Computed values

With rev-vdW-DF2, we obtain for ordered In0.5Ga0.5Se (space group P-3m1) a calculated band gap of 0.29 eV.
With DFT-PBEsol, we obtain for an ultrathin sheet of AlB3N4 a mean distance to the nearest neighbour of 1.497 Å, a height between the outermost atoms of 0.000 Å, a lattice constant a of 5.343 Å, a mean distance from B to its 3 nearest neighbours of 1.491 Å and a mean distance from Al to its 3 nearest neighbours of 1.706 Å.
With DFT-PBEsol, we obtain for Ge2NbSi2W (space group Cm) a lattice constant a of 8.793 Å, a lattice constant b of 3.283 Å, a lattice constant c of 6.567 Å, a density of 9.025 g/cm³, a mean distance to the nearest neighbour of 2.663 Å and a β of the conventional cell of 111.8 °.
Calculations on the NbScSi2 (100) surface (space group Pmn2_1) (3.7 Å film) with MS2 yield an electron affinity of 4.10 eV.
Calculations on Pt3Pd2 (space group C2/m) with EAM (force field) yield a lowest optical phonon at the zone centre (negative if imaginary) of 81.66 cm⁻¹.
With DFT-PBEsol, we obtain for the Ge2Sn (11-20) surface (space group P3m1) (8.5 Å film, hydrogen-capped) an electron affinity of 3.76 eV.
Calculations on γ-TiAl (space group P4/mmm) with PET-MAD-S 1.6 (machine-learned potential) yield a volume of 16.1 Å³/atom.
Calculations on the (010) surface of SnGe2STe2 (space group Cm) (4.2 Å film) with DFT-PBE yield a mean distance to the nearest neighbour of 2.660 Å, a distance between the film's outermost nuclei of 2.226 Å and a shortest distance between two atoms of 2.448 Å.
With DFT-PBEsol, we obtain for the PtSiTi (010) surface (space group Pnma) (7.6 Å film) a surface energy of 2.55 J/m2.
Calculations on Si4TaTi (space group P2_1/m) with DFT (LDA) yield a density of states within about 0.4 eV of the Fermi level of 0.416 states/eV per atom.
Calculations on the (11-20) surface of hcp Y (space group P63/mmc) (9.0 Å film) with DFT-PBE (remark: doubtful: it includes the strain energy of another functional's geometry) yield a surface energy of 1.01 J/m2.
Calculations on the (001) surface of ε-FeSi (space group P213) (4.4 Å film) with PET-MAD-S 1.6 (machine-learned potential) yield a surface energy of 2.71 J/m2.
Calculations on an ultrathin sheet of HfS2 (hafnium disulfide) (space group P6_3/mmc) (2 layers) with DFT-r2SCAN yield an ionization potential of 6.94 eV.
Calculations on the ordered ZnS0.5Se0.5 (11-20) surface (space group R3m) (7.9 Å film) with DFT-PBE yield an ionization potential of 5.90 eV.
With PET-OMat-S (machine-learned potential), we obtain for the Fe3NiP2 (100) surface (space group Pmn2_1) (3.5 Å film) a surface energy of 1.82 J/m2.
With DFT-PBE, we obtain for a neutral Se vacancy (V_Se) in a sheet of ordered GaTe0.5Se0.5 (36-atom cell) (remark: doubtful) an ionization potential of 4.87 eV.
Calculations on NiO6PbSrW (space group F-43m) with DFT-r2SCAN (remark: doubtful: the cell and its end members may not have kept one structure) yield an energy of mixing from Pb2NiWO6 and Sr2NiWO6 in the Fm-3m structure of -0.725 meV/atom.
With DFT-PBEsol, we obtain for the PdSeTe (11-20) surface (space group P3m1) (3.9 Å film) an ionization potential of 4.27 eV.
With DFT-PBEsol, we obtain for WC-type niobium nitride a density of states within about 0.2 eV of the Fermi level of 0.117 states/eV per atom.
Calculations on SnGeSi2O8 (space group P1) with DFT-PBEsol yield a density of 3.185 g/cm³, a mean distance to the nearest neighbour of 1.683 Å, a lattice constant a of 5.121 Å, a lattice constant b of 5.217 Å, a lattice constant c of 7.328 Å and a mean distance from Ge to its 4 nearest neighbours of 1.750 Å.
With DFT-PBEsol, we obtain for the Al3Cu (010) surface (space group R-3m) (8.4 Å film) a surface energy of 1.14 J/m2.
Calculations on a (001) slab of Mo (molybdenum) (space group Im-3m) (6.3 Å film) with EAM (force field) yield a surface energy of 2.47 J/m2. When Mo (Im-3m) is measured, the mean surface energy is 2.6 J/m².
Calculations on the CdPtY (110) surface (space group I4mm) (12.9 Å film) with DFT-PBEsol yield a work function of 3.87 eV.
Calculations on the tetragonal rutile vanadium dioxide (001) surface (4.3 Å film) with DFT-PBE yield a mean distance to the nearest neighbour of 1.811 Å, a distance between the film's outermost nuclei of 2.757 Å and a shortest distance between two atoms of 1.799 Å.
Calculations on C6Si5Sn (space group P3m1) with DFT-PBE yield a bulk modulus of 192 GPa.
With DFT-PBEsol, we obtain for GaSe4V (space group I-4) a bulk modulus of 21 GPa.
Calculations on Pt substituting for Na (Pt_Na) in NaHF2 (sodium bifluoride) (space group R-3m) (1 in 8) with optB86b-vdW (remark: doubtful: it includes the strain energy of another functional's geometry) yield a substitution energy of 7.44 eV.
With DFT-PBE, we obtain for the CoFe (010) surface (space group Cmmm) (8.0 Å film) (remark: doubtful: it includes the strain energy of another functional's geometry) a surface energy of 2.89 J/m2.
With DFT (LDA), we obtain for the HgP4 (010) surface (space group P2_1/c) (13.0 Å film) (remark: doubtful: it includes the strain energy of another functional's geometry) a surface energy of 0.74 J/m2.
Calculations on a sheet of Al3BN4 with HSEsol yield a calculated band gap of 4.09 eV.
Calculations on Bi2Te3 (bismuth telluride) (space group R-3m) with DFT-PBE yield a calculated band gap of 0.26 eV. In the lab, it shows a band gap of 0.15 eV (rhombohedral tetradymite, spectroscopy).
Calculations on a neutral Te vacancy (V_Te) (site 5 of 6) in BiSb3Te6 (space group Cm) (30-atom cell) with B3LYP yield a calculated widest gap near the Fermi level of 0.642 eV and a calculated gap between filled and empty levels of 0.642 eV. Experiment gives undoped BiSb3Te6 (alloy, R-3m) a band gap of 0.17 eV (FTIR absorption edge).